DFT results

Task: estimate the DFT (r2SCAN) result for Sr4Rh2Au2CN [I4/mmm].
Answer: bulk modulus B$_{0}$ 71 GPa

Q: What does PET-OMat-S (machine-learned potential) give for Pt4SiGe [Pmn21]?
A: The bulk modulus B$_{0}$ is 165 GPa.

Q: What does PET-MAD-S 1.6 (machine-learned potential) give for CdPb$_{3}$Se$_{2}$Te$_{2}$ [R3m, #160]?
A: The bulk modulus B$_{0}$ is 43 GPa.

Task: estimate the DFT (r2SCAN) result for RuPt2CoGe2 [P-6m2].
Answer: bulk modulus B$_{0}$ 222 GPa

Task: estimate the SG4 result for TiPdAl [P6$_{3}$/mmc, #194].
Answer: bulk modulus B$_{0}$ 151 GPa

Task: estimate the MACE-MPA-0 (machine-learned potential) result for MnFe$_{2}$Si [Fm$\bar{3}$m, #225].
Answer: bulk modulus B$_{0}$ 190 GPa

Task: estimate the PET-MAD-S 1.6 (machine-learned potential) result for Mg$_{3}$Cd$_{2}$HgTe$_{6}$ [Cm, #8].
Answer: bulk modulus B$_{0}$ 37 GPa

Q: What does SevenNet-l3i5 (machine-learned potential) give for LaAgO$_{3}$ [Ama2, #40]?
A: The bulk modulus B$_{0}$ is 88 GPa.

Q: What does MACE-MPA-0 (machine-learned potential) give for Ta$_{2}$NbGe$_{2}$ [P4/mbm, #127]?
A: The bulk modulus B$_{0}$ is 176 GPa.

Q: What does DFT-LDA give for CuGe2P3 [Imm2]?
A: The bulk modulus B$_{0}$ is 93 GPa.
In the lab, CuGe2P3 (alloy, F-43m) shows a bulk modulus of 86.7 GPa.

Task: estimate the DFT (PBEsol) result for Ni$_{6}$Al$_{5}$Sn [Cmmm, #65].
Answer: bulk modulus B$_{0}$ 168 GPa

Task: estimate the PET-MAD-S 1.6 (machine-learned potential) result for NbAuMg [P6$_{3}$/mmc, #194].
Answer: bulk modulus B$_{0}$ 114 GPa

Q: What does PET-OMAD-S (machine-learned potential) give for TiNbGa$_{2}$As$_{2}$ [P4mm, #99]?
A: The bulk modulus B$_{0}$ is 120 GPa.

Q: What does DFT (r2SCAN) give for MgCd$_{5}$S$_{3}$Te$_{3}$ [P3m1, #156]?
A: The bulk modulus B$_{0}$ is 47 GPa.

Task: estimate the MACE-MPA-0 (machine-learned potential) result for YCrRh$_{6}$ [P4/mmm, #123].
Answer: bulk modulus B$_{0}$ 192 GPa

Task: estimate the MACE-MPA-0 (machine-learned potential) result for Mo$_{2}$RuCo$_{5}$ [Amm2, #38].
Answer: bulk modulus B$_{0}$ 229 GPa

Task: estimate the SevenNet-l3i5 (machine-learned potential) result for ordered BeSiSb$_{0.5}$As$_{1.5}$ [C2, #5].
Answer: bulk modulus B$_{0}$ 69 GPa

Task: estimate the DFT (PBEsol) result for LiSb$_{3}$O$_{4}$Br$_{2}$ [Amm2, #38] (lattice parameters set to LiSb$_{3}$O$_{4}$Cl$_{2}$ values).
Answer: bulk modulus B$_{0}$ 74 GPa

Q: What does DFT (PBEsol) give for wolframite-type gallium orthotantalate?
A: The bulk modulus B$_{0}$ is 212 GPa.

Q: What does DFT (PBEsol) give for MgHgZnS$_{3}$ [P3m1, #156]?
A: The bulk modulus B$_{0}$ is 64 GPa.

Q: What does DFT (PBEsol) give for InZrN$_{2}$ [P4/mmm, #123] (lattice parameters set to YZrN$_{2}$ values)?
A: The bulk modulus B$_{0}$ is 171 GPa.

Q: What does DFT (r2SCAN) give for Mg$_{2}$AgGaSeO$_{3}$ [Cm, #8]?
A: The bulk modulus B$_{0}$ is 90 GPa.

Q: What does PET-OMat-S (machine-learned potential) give for TiTa$_{2}$RhAl$_{8}$ [Pmm2, #25]?
A: The bulk modulus B$_{0}$ is 128 GPa.

Task: estimate the DFT-LDA result for α-oxygen [C2/m, #12] (initially C2/m).
Answer: bulk modulus B$_{0}$ 9 GPa
In experiments on it, the bulk modulus is 3.6 GPa (at 8 K, from the isothermal compressibility).

Q: What does hybrid DFT (HSE06) give for RbMgP [P4/nmm, #129]?
A: The bulk modulus B$_{0}$ is 27 GPa.

Q: What does DFT (PBEsol) give for NbCu$_{2}$ [I4/mmm, #139] (lattice parameters set to MoCu$_{2}$ values)?
A: The bulk modulus B$_{0}$ is 225 GPa.

Q: What does DFT (PBEsol) give for ordered Ba$_{0.5}$Sr$_{0.5}$PbSe$_{2}$ [P2/m, #10]?
A: The bulk modulus B$_{0}$ is 48 GPa.

Task: estimate the MACE-MPA-0 (machine-learned potential) result for CrCo3S6 [R-3].
Answer: bulk modulus B$_{0}$ 76 GPa

Task: estimate the EAM (force field) result for PtPd$_{3}$Ni$_{4}$ [I4/mmm, #139].
Answer: bulk modulus B$_{0}$ 170 GPa

Task: estimate the hybrid DFT (HSE06) result for Cr$_{2}$Pt$_{2}$AgAu$_{3}$ [Fmmm, #69].
Answer: bulk modulus B$_{0}$ 149 GPa

Q: What does DFT (PBEsol) give for Ca$_{2}$ZnTe$_{3}$ [Immm, #71]?
A: The bulk modulus B$_{0}$ is 45 GPa.

Task: estimate the DFT (PBEsol) result for Sr2ScO3F [P4/nmm].
Answer: bulk modulus B$_{0}$ 104 GPa